[BEEF-vdW] scheelite-type BaMoO4 (space group I41/a): C33 = 72.4 GPa, C44 = 24.7 GPa, C66 = 27.1 GPa
[revPBE+D3] rutile GeO2: C33 = 511 GPa, C44 = 138 GPa, C66 = 243 GPa [observed: C33 599.4 GPa (single crystal, ultrasonics), C44 161.5 GPa (single crystal, ultrasonics), C66 258.4 GPa (rutile structure, 298 K)]